Computed values

PdIn2Zn [Pmm2] by MACE-MPA-0 (machine-learned potential) (remark: without LO-TO splitting) => highest Γ-point phonon frequency 159 1/cm
Co3Ni5Si3Ge [Pm] by PET-OMat-S (machine-learned potential) (remark: without LO-TO splitting) => highest Γ-point phonon frequency 387 1/cm
In2GaPAs2 [P3m1], uniaxial [0001] strain of +1% by DFT (PBEsol) (remark: without LO-TO splitting) => highest Γ-point phonon frequency 311 1/cm
SiGe [Pmma], (010) biaxial strain, ε = -2% by rSCAN (remark: without LO-TO splitting) => highest Γ-point phonon frequency 513 1/cm; vs measured: Si0.5Ge0.5 (diamond-type random alloy, Fd-3m): highest zone-centre phonon = 490 cm⁻¹ (film, 300 K, Raman scattering)
PtNiAl2 [P4/mmm], [010], [001] shear strain component = +2.25% by optB88-vdW (remark: without LO-TO splitting) => highest Γ-point phonon frequency 371 1/cm
Ce2SnO6 [P-3m1] by MACE-MPA-0+D3(BJ) (machine-learned potential) (remark: without LO-TO splitting) => highest Γ-point phonon frequency 532 1/cm
In4Se3S [P3m1] by PET-MAD-S 1.6+D3(BJ) (machine-learned potential) (remark: without LO-TO splitting) => highest Γ-point phonon frequency 273 1/cm
WVSb2 [P-6m2] by MACE-MPA-0 (machine-learned potential) (remark: doubtful: it relaxed to a cell whose proportions differ from the given one's by over 8%; without LO-TO splitting) => highest Γ-point phonon frequency 172 1/cm
Cd3SeTe2 [P3m1], under an applied pressure of 6 GPa by bond-order (force field) (remark: without LO-TO splitting) => highest Γ-point phonon frequency 249 1/cm
Hg2SSe [P4/mmm] by DFT (PBEsol) (remark: without LO-TO splitting) => highest Γ-point phonon frequency 193 1/cm
MgZnSn2O6 [R3] by SevenNet-0 (machine-learned potential) (remark: without LO-TO splitting) => highest Γ-point phonon frequency 585 1/cm
VRuO3 [R3c] by SevenNet-l3i5 (machine-learned potential) (remark: doubtful: it relaxed to a cell whose proportions differ from the given one's by over 8%; without LO-TO splitting) => highest Γ-point phonon frequency 561 1/cm